MgNbO3 [Pm-3m] was studied in GGA-PBE, where its density ρ equals 4.310 g/cm³, its average nearest-neighbor distance ⟨d$_{NN}$⟩ equals 2.162 angstrom, its cell length a equals 3.993 angstrom and its ⟨d$_{NN}$⟩ (Nb site, 6-fold coordination) equals 1.996 angstrom.

HfMoN2 [P4/nmm] was studied in MACE-MPA-0 (machine-learned potential), where its cell volume per atom equals 11 A^3/atom.

Within GGA-PBE, TiSiC2 [P3m1] (remark: doubtful) is found to have a hole effective mass (harmonic mean over directions) of 1.921 m0.

A freestanding sheet of O$_2$Pt was studied in GGA-PBE, where its calculated min. direct gap equals 2.260 eV.

Within GGA-PBEsol, bcc W is found to have an elastic stiffness constant C$_{44}$ of 152.7 GPa, a VRH Poisson's ratio of 0.290, a longitudinal sound speed in the polycrystalline material of 5.247 km s⁻¹, a shear sound speed (polycrystalline) of 2.855 km s⁻¹ and a Debye temperature Θ$_D$ from the average sound velocity of 378.7 K. In experiments on W (Im-3m), the C44 is 160.7 GPa (single crystal, 298 K), the Poisson's ratio is 0.29 (soft), the longitudinal speed of sound is 5183 m/s, the transverse speed of sound is 2870 m/s (bcc) and the Debye temperature is 400 K (compiled low-temperature limit).

ZrRu2N3 [I4/mmm] (on the lattice of ZrNb2N3) was studied in GGA-PBE, where its magnetization M equals 0.2 μB/atom.

Within HSE06@PBE, Hf3SnO8 [P4/mmm] is found to have a calculated min. direct gap of 3.210 eV.

Within PET-OMat-S+D3(BJ) (machine-learned potential), Cd$_2$IP [R3m, rhombohedral] ((0001) biaxial strain, ε$_∥$ = +1.5%, ε$_⊥$ = 0) (remark: without LO-TO splitting) is found to have an ω$_{max}$(Γ) of 296 cm^-1.

anatase HfO$_2$ [I4$_1$/amd, tetragonal] was studied in SevenNet-0 (machine-learned potential), where its cell volume per atom equals 14 A^3/atom. When HfO2 (P21/c) is measured, the volume is 11.53 Å³/atom (diffraction).

Within GGA-PBE, TaS4 [P4/mcc] is found to have a cell volume per atom of 19 A^3/atom.

ZnZr$_2$ [I4/mmm, tetragonal] was studied in r²SCAN, where its cell volume per atom equals 20 A^3/atom.

Within MACE-MPA-0 (machine-learned potential), NbO$_4$V [Cmmm, orthorhombic] ((001) biaxial strain, ε$_∥$ = +3%, ε$_⊥$ = 0) is found to have a strain-induced change in total energy of 21.31 meV atom⁻¹ and a ⟨σ$_∥$⟩ (tension positive) of 9.165 GPa.

Within PET-OMat-S (machine-learned potential), Co$_2$RuSi$_6$ [I4/mmm, tetragonal] (remark: without LO-TO splitting) is found to have an ω$_{max}$(Γ) of 367 cm^-1.

Ag$_2$O$_3$Si [Cmcm, orthorhombic] was studied in GGA-PBEsol (remark: without LO-TO splitting), where its ω$_{max}$(Γ) equals 1077 cm^-1.

Within r2SCAN+SOC, ZrCuAl4 [Cmme] is found to have a density of states N(E) averaged over approximately E$_F$ ± 0.4 eV of 0.513 states/eV per atom.

Within LDA, rock-salt GeSe [Fm-3m] is found to have a modulus of rigidity (Hill average) of 53.78 GPa, a modulus of elasticity (Hill average) of 128.5 GPa, an elastic stiffness constant C$_{11}$ of 196.0 GPa, an elastic stiffness constant C$_{12}$ of 7.22 GPa, an elastic stiffness constant C$_{44}$ of 36.22 GPa and a VRH Poisson's ratio of 0.195.

Within MACE-MPA-0 (machine-learned potential), Ge$_4$SSe$_3$ [Pm-3m, cubic] (remark: without LO-TO splitting) is found to have an ω$_{max}$(Γ) of 99 cm^-1.

monoclinic ZrO2 [P21/c] (+1.6% biaxial strain in the (100) plane) was studied in GGA-PBE (remark: doubtful), where its hole effective mass (harmonic mean over directions) equals 4.913 m0.

Within PBE+D3(BJ), WS2 [P63/mmc] (+3% uniaxial strain along [11-20], other dimensions held) is found to have an average nearest-neighbor distance ⟨d$_{NN}$⟩ of 2.405 angstrom, a minimum first-shell distance around S of 2.405 angstrom and a first-shell S bond distance (max.) of 2.425 angstrom.

Within GGA-PBEsol, Cr$_3$Ga [Pm-3n, cubic] (remark: without LO-TO splitting) is found to have an ω$_{max}$(Γ) of 324 cm^-1.

Bi$_2$FeO$_6$Ru [C2/m, monoclinic] was studied in HSE03, where its magnetization M equals 0.6 μB/atom.

RuNiGeSi [Pmn21] was studied in WC (remark: doubtful), where its density of states N(E) averaged over approximately E$_F$ ± 0.2 eV equals 0.110 states/eV per atom.

A sheet of Ge4P2BrCl (+6% uniaxial strain in its plane, at right angles to a shortest lattice vector, other dimensions held) was studied in GGA-PBEsol, where its CBM effective mass equals 0.46 m0.

C$_{14}$GeSi [Imm2, orthorhombic] ((001) biaxial strain, ε = -1.5%) was studied in GGA-PBE, where its cell volume per atom equals 7 A^3/atom.

R-Nb2O5 [C2/m] (+2% uniaxial strain along [100]) was studied in PW91, where its hole effective mass (harmonic mean over directions) equals 2.070 m0, its strain-induced change in total energy equals 3.011 meV atom⁻¹ and its uniaxial stress σ (positive in tension) equals 3.376 GPa.

Ba2ZrSnO6 [Fm-3m] was studied in rigid-ion Morse (force field), where its lowest Γ-point phonon frequency excluding acoustic modes (imaginary reported as negative) equals 112.0 cm^-1.

NbS$_3$TeW [P3m1, trigonal] was studied in PBE+D3(BJ), where its cell volume per atom equals 19 A^3/atom.

GeN$_8$Si$_5$ [Cc, monoclinic] ((001) biaxial strain, ε = -1%) was studied in r²SCAN, where its strain-induced change in total energy equals 3.575 meV atom⁻¹ and its ⟨σ$_∥$⟩ (tension positive) equals -4.974 GPa.

Within r²SCAN, CdS$_8$Zn$_7$ [P3m1, trigonal] is found to have a lowest Γ-point phonon frequency excluding acoustic modes (imaginary reported as negative) of 28.93 cm^-1, an average ε$_∞$ of 5.456, a long-wavelength index of refraction (isotropic average) of 2.336 and a Δn (n$_e$ − n$_o$) of 0.023.

Within GGA-PBEsol, BaH$_6$Li$_2$Sr [P4/mmm, tetragonal] (remark: doubtful) is found to have a hole effective mass (harmonic mean over directions) of 0.290 m0.

CdI2-type Cl$_2$Fe ((0001) biaxial strain, ε$_∥$ = -3%, ε$_⊥$ = 0) was studied in rev-vdW-DF2, where its average nearest-neighbor distance ⟨d$_{NN}$⟩ equals 2.424 angstrom, its minimum first-shell distance around Cl equals 2.424 angstrom and its first-shell Cl bond distance (max.) equals 2.424 angstrom.

Within GGA-PBEsol, FeKO$_6$Zr$_2$ [P4/mmm, tetragonal] is found to have a total DOS at the Fermi energy of 0.248 states/eV per atom, an electron spin polarization in an energy window around E$_F$ of -100 % and a maximum local spin moment of 3.786 Bohr magnetons.